Computed values

In experiments on TlIn5S7 (P21/m), the volume is 23.05 Å³/atom (diffraction). According to r2SCAN+rVV10, monoclinic TlIn$_5$S$_7$ (space group P2$_1$/m, no. 11) has a volume of 23 Å³ per atom. At the DFT (r2SCAN) level, rhombohedral Ac$_3$Pt$_7$Cu$_2$ (space group R-3m, no. 166) shows a volume of 19 Å³ per atom. At the DFT (r2SCAN) level, monoclinic Ba$_2$SiTe$_4$ (space group P2$_1$/m, no. 11) shows a volume of 38 Å³ per atom. At the DFT (r2SCAN) level, chromium aluminium carbide MAX phase shows a volume of 11 Å³ per atom. Experimentally, Ag3BO3 (R32) has a volume of 13.59 Å³/atom (diffraction). According to DFT (r2SCAN), rhombohedral silver(I) orthoborate (Ag$_3$BO$_3$) (space group R32, no. 155) has a volume of 13 Å³ per atom. At the DFT (r2SCAN) level, monoclinic Cu$_2$In$_2$SeS$_3$ (space group C2, no. 5) shows a volume of 22 Å³ per atom. At the DFT (r2SCAN) level, trigonal Y$_3$Zr$_2$N$_4$ (space group P-3m1, no. 164) shows a volume of 15 Å³ per atom. According to DFT (r2SCAN), orthorhombic Nb$_2$Ga$_3$ (space group Fdd2, no. 43) has a volume of 16 Å³ per atom. At the r2SCAN+rVV10 level, rhombohedral Bi$_{16}$Te$_3$ (space group R-3m, no. 166) shows a volume of 35 Å³ per atom. At the r2SCAN+U level, orthorhombic SrNiF$_4$ (space group Cmc2$_1$, no. 36) shows a volume of 13 Å³ per atom. When DyAl3(BO3)4 (R32) is measured, the volume is 9.02 Å³/atom (100 K, diffraction). According to DFT (r2SCAN), DyAl3(BO3)4 (space group R32) has a volume of 9 Å³ per atom. At the r2SCAN+U level, monoclinic LaCrAsO$_6$ (space group Cc, no. 9) shows a volume of 12 Å³ per atom. At the DFT (r2SCAN) level, orthorhombic K$_2$SiN$_2$ (space group Ibam, no. 72) shows a volume of 16 Å³ per atom. At the DFT (r2SCAN) level, rhombohedral NaSmTe$_2$ (space group R-3m, no. 166) shows a volume of 33 Å³ per atom. At the r2SCAN+rVV10 level, orthorhombic Mg$_2$VN$_3$ (space group Cmc2$_1$, no. 36) shows a volume of 12 Å³ per atom. In experiments on Ce7O12 (R-3), the volume is 15.64 Å³/atom (diffraction). At the r2SCAN+rVV10 level, Ce7O12 (space group R-3) shows a volume of 15 Å³ per atom.